{"formula": "CuFeV2O7", "sg": "C2, #5", "xc": "r2SCAN+U", "remark": "without LO-TO splitting", "top zone-centre optical mode [1/cm]": 894}
{"formula": "K2CoO2", "sg": "P21/c, #14", "xc": "r2SCAN+U", "remark": "without LO-TO splitting", "top zone-centre optical mode [1/cm]": 698}
{"formula": "SbO(SO4)", "sg": "P-1, #2", "xc": "r2SCAN meta-GGA", "remark": "without LO-TO splitting", "top zone-centre optical mode [1/cm]": 1164}
{"formula": "rhombohedral barium titanium oxide", "xc": "r2SCAN meta-GGA", "remark": "without LO-TO splitting", "top zone-centre optical mode [1/cm]": 541, "measured": "highest zone-centre phonon = 522 cm⁻¹ (single crystal, Raman scattering)"}
{"formula": "C5H9N2O8Tb", "sg": "C2221", "xc": "r2SCAN+rVV10", "remark": "without LO-TO splitting", "top zone-centre optical mode [1/cm]": 3465}
{"formula": "Rb2FeI4", "sg": "P21", "xc": "r2SCAN+U+rVV10", "remark": "without LO-TO splitting", "top zone-centre optical mode [1/cm]": 208}
{"formula": "AgMg2GaS4", "sg": "I-42m, #121", "xc": "r2SCAN meta-GGA", "remark": "without LO-TO splitting", "top zone-centre optical mode [1/cm]": 356}
{"formula": "Pb4SeBr6", "sg": "Imm2, #44", "xc": "r2SCAN+rVV10", "remark": "has imaginary modes; without LO-TO splitting", "top zone-centre optical mode [1/cm]": 190}
{"formula": "LiFeGe2O6", "sg": "C2/c, #15", "xc": "r2SCAN+U", "remark": "has imaginary modes; without LO-TO splitting", "top zone-centre optical mode [1/cm]": 912}
{"formula": "KLaO2", "sg": "R-3m, #166", "xc": "r2SCAN meta-GGA", "remark": "without LO-TO splitting", "top zone-centre optical mode [1/cm]": 419}
{"formula": "Mg31ZnO32", "sg": "Pm-3m, #221", "xc": "r2SCAN meta-GGA", "remark": "without LO-TO splitting", "top zone-centre optical mode [1/cm]": 631}
{"formula": "Ag3Ga(PO4)2", "sg": "C2/m", "xc": "r2SCAN meta-GGA", "remark": "has imaginary modes; without LO-TO splitting", "top zone-centre optical mode [1/cm]": 1114}
{"formula": "monoclinic cobalt monogermanide", "xc": "r2SCAN meta-GGA", "remark": "without LO-TO splitting", "top zone-centre optical mode [1/cm]": 361}
{"formula": "barite-type calcium sulphate", "xc": "r2SCAN meta-GGA", "remark": "has imaginary modes; without LO-TO splitting", "top zone-centre optical mode [1/cm]": 1249, "measured": "CaSO4 (Cmcm): highest zone-centre phonon = 1160 cm⁻¹ (Raman)"}
{"formula": "BaPdP2O7", "sg": "Pnma, #62", "xc": "r2SCAN meta-GGA", "remark": "has imaginary modes; without LO-TO splitting", "top zone-centre optical mode [1/cm]": 1238}
{"formula": "Ba2Y(CO3)2F3", "sg": "Pbcn, #60", "xc": "r2SCAN meta-GGA", "remark": "without LO-TO splitting", "top zone-centre optical mode [1/cm]": 1587}
{"formula": "RbCu2Br3", "sg": "Cmcm", "xc": "r2SCAN+rVV10", "remark": "without LO-TO splitting", "top zone-centre optical mode [1/cm]": 217}
{"formula": "cinnabar-type mercuric selenide", "xc": "r2SCAN+rVV10", "remark": "without LO-TO splitting", "top zone-centre optical mode [1/cm]": 221, "measured": "HgSe (F-43m): highest zone-centre phonon = 132 cm⁻¹ (far-infrared reflectivity)"}
{"formula": "Na4PuO4(OH)3·2H2O", "sg": "P-1, #2", "xc": "r2SCAN meta-GGA", "remark": "without LO-TO splitting", "top zone-centre optical mode [1/cm]": 3746}
{"formula": "BaSm2ZnO5", "sg": "Pnma, #62", "xc": "r2SCAN meta-GGA", "remark": "without LO-TO splitting", "top zone-centre optical mode [1/cm]": 586}
{"formula": "BaLaCuO2(BO3)", "sg": "P4bm, #100", "xc": "r2SCAN meta-GGA", "remark": "without LO-TO splitting", "top zone-centre optical mode [1/cm]": 1244}
{"formula": "sodium tetrahydroxyzincate (Na2Zn(OH)4)", "sg": "P21/c, #14", "xc": "r2SCAN meta-GGA", "remark": "without LO-TO splitting", "top zone-centre optical mode [1/cm]": 3751}
{"formula": "K2WBr6", "sg": "I4/m, #87", "xc": "r2SCAN+U+rVV10", "remark": "without LO-TO splitting", "top zone-centre optical mode [1/cm]": 214}
{"formula": "sodium tetrabromogallate (NaGaBr4)", "sg": "Pnma, #62", "xc": "r2SCAN+rVV10", "remark": "without LO-TO splitting", "top zone-centre optical mode [1/cm]": 302}
{"formula": "Ca2Zn2P3", "sg": "C2/m", "xc": "r2SCAN meta-GGA", "remark": "without LO-TO splitting", "top zone-centre optical mode [1/cm]": 423}
{"formula": "BaSrCaFeO6", "sg": "F-43m, #216", "xc": "r2SCAN+U", "remark": "has imaginary modes; without LO-TO splitting", "top zone-centre optical mode [1/cm]": 709}
{"formula": "Rb2(H3PO4)(SeO4)", "sg": "Pc", "xc": "r2SCAN meta-GGA", "remark": "without LO-TO splitting", "top zone-centre optical mode [1/cm]": 2751}
{"formula": "GeNb2O6", "sg": "R3, #146", "xc": "r2SCAN meta-GGA", "remark": "without LO-TO splitting", "top zone-centre optical mode [1/cm]": 959}
{"formula": "Al2BiSb", "sg": "I-42d", "xc": "r2SCAN+rVV10", "remark": "without LO-TO splitting", "top zone-centre optical mode [1/cm]": 335}
{"formula": "La3ReO8", "sg": "Cmcm, #63", "xc": "r2SCAN meta-GGA", "remark": "has imaginary modes; without LO-TO splitting", "top zone-centre optical mode [1/cm]": 841}
{"formula": "Cu(PF6)F", "sg": "Imma, #74", "xc": "r2SCAN meta-GGA", "remark": "without LO-TO splitting", "top zone-centre optical mode [1/cm]": 945}
{"formula": "SnBS3", "sg": "P21/c, #14", "xc": "r2SCAN+rVV10", "remark": "without LO-TO splitting", "top zone-centre optical mode [1/cm]": 739}